NiPt2Fe in R3m was studied in DFT (PBE), where its cell length a equals 2.705 Å, its c-axis length equals 26.17 Å, its mass density equals 15.16 g/cc, its average nearest-neighbor distance ⟨dNN⟩ equals 2.570 Å and its average nearest-neighbor distance around Pt (CN = 12) equals 2.752 Å. When NiPt2Fe (ferronickelplatinum, P4/mmm) is measured, the density is 15.39 g/cm³ (calculated from X-ray cell).
Cd on the Ti site in α-titanium trichloride (x_Cd = 25%) was studied in PBE+D3(BJ), where its cell length a equals 6.176 Å, its c-axis length equals 17.46 Å, its average bond length at the dopant site (6 nearest neighbors) equals 2.604 Å and its volumetric strain based on volume per atom equals 6.626 %.
K3B2Ta2NbO12 in Amm2 was studied in DFT (r2SCAN) (remark: doubtful), where its hole effective mass (harmonic mean over directions) equals 3.058 m0.
Within HSE06@PBE, a freestanding sheet of gallium telluride (GaTe) is found to have an E_vac − E_VBM of 5.70 eV.
InGaSSe in R3m was studied in PBE+D3, where its conduction-band effective mass equals 0.12 m0.
A neutral missing Zn atom (site 1 of 3) in ZnMgSe2 in P3m1 (calculated in a cell of 36 atoms) was studied in vdW-DF, where its calculated maximum bandgap in the neighbourhood of the Fermi energy equals 1.700 eV and its calculated occupied-unoccupied gap equals 0.000 eV.
The (110) surface of GeSiO4 in C222_1 (d_slab = 15.0 Å) was studied in WC, where its E_vac − E_CBM equals 4.35 eV.
Within MEAM (force field), platinum dialuminide (PtAl2) in I4/mcm (remark: doubtful: it relaxed to a cell whose proportions differ from the given one's by over 8%) is found to have an average volume per atom of 16.3 Å³ per atom. As measured, PtAl2 (Fm-3m) has a volume of 17.20 Å³/atom (diffraction).
Within DFT (PBEsol), VCoSi in F-43m is found to have a Voigt–Reuss–Hill shear modulus of 112.9 GPa, an aggregate Young's modulus Y (VRH) of 287.1 GPa, an elastic stiffness c11 of 349.4 GPa and an elastic stiffness c12 of 139.6 GPa.
Sb on the Mo site in MoSiC2 in P-4m2 (1 of 8 replaced) was studied in DFT (PBEsol), where its cell length a equals 3.119 Å, its c-axis length equals 4.828 Å, its average bond length at the dopant site (4 nearest neighbors) equals 2.172 Å and its volumetric strain based on volume per atom equals 1.070 %.
Within DFT (r2SCAN), zinc blende ZnSe in F-43m is found to have a calculated energy gap of 1.87 eV. Measurements on ZnSe (F-43m) find a band gap of 2.71 eV (direct).
The (100) surface of MoTiN in I-4m2 (d_slab = 8.5 Å) was studied in DFT-LDA (remark: doubtful: it includes the strain energy of another functional's geometry), where its surface energy σ equals 2.36 J m-2.
The (11-20) surface of CoZnOS in P3m1 (6.9 Å film) was studied in DFT-LDA, where its average DOS within approximately ±0.2 eV of the Fermi level equals 0.733 states/eV per atom, its near-EF spin polarization equals -86.21 % and its largest local magnetic moment (spin contribution) equals 2.382 μB.
The (010) surface of AlGaP2 in Pmc2_1 (d_slab = 13.3 Å) was studied in PET-OMAD-S (machine-learned potential), where its surface energy σ equals 0.91 J m-2.
Within DFT (PBE), a neutral missing Se atom (site 3 of 4) in a sheet of BiSb3Se4Te2 (calculated in a cell of 20 atoms) is found to have an E_vac − E_VBM of 5.01 eV.
The (010) surface of Ni2GeSi in Pmn2_1 (d_slab = 5.2 Å) was studied in DFT-LDA, where its E_vac − EF equals 4.68 eV.
Within DFT (PBEsol), the (11-20) surface of Si2CGe in R3m (6.7 Å film) is found to have an average DOS within approximately ±0.2 eV of the Fermi level of 0.334 states/eV per atom.
Within PBE+D3, the (010) surface of InGa5P6 in Cm (17.5 Å film) (remark: doubtful: it includes the strain energy of another functional's geometry) is found to have a surface energy σ of 0.94 J m-2.
The (001) surface of rock salt hafnium nitride (d_slab = 9.0 Å) was studied in PET-OMAD-S (machine-learned potential), where its surface energy σ equals 1.42 J m-2.
The (11-20) surface of MnFeNi in P3m1 (4.9 Å film) was studied in DFT (PBE) (remark: doubtful), where its calculated energy gap equals 0.00 eV.
Neutral antisite Al on the In sublattice in AlInO3 in R32 (calculated in a cell of 40 atoms) was studied in HSE06@PBE, where its calculated maximum bandgap in the neighbourhood of the Fermi energy equals 4.331 eV and its calculated occupied-unoccupied gap equals 4.331 eV.
Si on the Sb site in a sheet of GeBiSbTe4 (1 of 4 replaced) was studied in DFT (PBEsol), where its cell length a equals 4.186 Å, its out-of-plane distance between the outermost atoms equals 11.05 Å, its average bond length at the dopant site (6 nearest neighbors) equals 2.901 Å and its relative change in area per atom equals -1.488 %.
Within rev-vdW-DF2, SnCdIBr3 in Cm is found to have a conduction-band effective mass of 0.54 m0.
The (11-20) surface of wurtzite gallium arsenide (d_slab = 12.2 Å) was studied in DFT (PBE), where its E_vac − E_CBM equals 4.02 eV. In the lab, GaAs (F-43m) shows an electron affinity of 4.07 eV (p-type).
Within HSEsol, rutile GeO2 in P42/mnm is found to have a calculated energy gap of 3.36 eV. In the lab, it shows a band gap of 4.68 eV (rutile, 10 K, optical absorption).
Within DFT (PBEsol), a neutral missing Zn atom (site 2 of 3) in Zn3Mg2S5 in Cm (calculated in a cell of 30 atoms) (remark: doubtful: the moment doesn't fit the electron count, so bands are partly filled on this k-mesh) is found to have a calculated maximum bandgap in the neighbourhood of the Fermi energy of 2.089 eV and a calculated occupied-unoccupied gap of 0.000 eV.
A sheet of HfSeTe in P3m1 (2 layers) was studied in PBE+D3(BJ), where its average nearest-neighbor distance ⟨dNN⟩ equals 2.735 Å, its out-of-plane distance between the outermost atoms equals 9.768 Å and its average interlayer spacing equals 6.395 Å.
Within DFT (PBEsol), TaMoC2 in Imm2 is found to have an average DOS within approximately ±0.4 eV of the Fermi level of 0.515 states/eV per atom.
PbSnNb6 in Pm-3 was studied in DFT (PBEsol), where its mass density equals 9.967 g/cc, its average nearest-neighbor distance ⟨dNN⟩ equals 2.676 Å, its cell length a equals 5.280 Å, its average nearest-neighbor distance around Sn (CN = 12) equals 2.939 Å and its average nearest-neighbor distance around Pb (CN = 12) equals 2.964 Å.
Within DFT-LDA, a freestanding sheet of WSSe in R3m (layer number N = 1) (remark: doubtful) is found to have an E_vac − E_CBM of 4.25 eV.
A freestanding sheet of SnTiSe4 in P2_1/m (layer number N = 1) was studied in PBE+D3(BJ), where its E_vac − E_CBM equals 5.29 eV.
Within DFT-LDA, Ti3TaSi4 in Pmmm is found to have an average DOS within approximately ±0.4 eV of the Fermi level of 0.586 states/eV per atom.